Benchmark for ottemannite (Sn2S3)

Band gap
- calculated, PBEsol: 0.41 eV
- calculated, r²SCAN+rVV10: 1.12 eV
- calculated, r2SCAN: 1.02 eV
- calculated, TASK: 1.59 eV
- calculated, PBEsol0: 1.97 eV
- calculated, PBE: 0.79 eV
- calculated, HSE06: 1.44 eV
- expt.: 1.15 eV (powder, optical measurement)

Formation energy
- calculated, PBE: -0.41 eV/atom
- calculated, r2SCAN: -0.491 eV/atom
- expt.: -263.6 kJ/mol, or -0.5464 eV/atom (formation enthalpy, orthorhombic, 298 K)
- expt.: -63 kcal/mol, or -0.546 eV/atom (formation enthalpy, 298 K)
- expt.: -263.59 kJ/mol, or -0.54639 eV/atom (formation enthalpy, 298 K)

Volume
- calculated, PBE: 25.56 Å³/atom
- calculated, PBEsol0: 23.31 Å³/atom
- calculated, HSE06: 25.32 Å³/atom
- calculated, r2SCAN: 24.88 Å³/atom
- calculated, PET-MAD-S 1.6 (machine-learned potential): 24.67 Å³/atom
- calculated, PBEsol: 22.9 Å³/atom
- expt.: 23.28 Å³/atom (diffraction)
- expt.: 23.34 Å³/atom (diffraction)

Density
- calculated, r2SCAN: 4.45 g/cm³
- calculated, PBE: 4.33 g/cm³
- calculated, HSE06: 4.375 g/cm³
- expt.: 4.87 g/cm³ (ottemannite, synthetic)
- expt.: 4.806 g/cm³ (ottemannite, calculated from X-ray cell)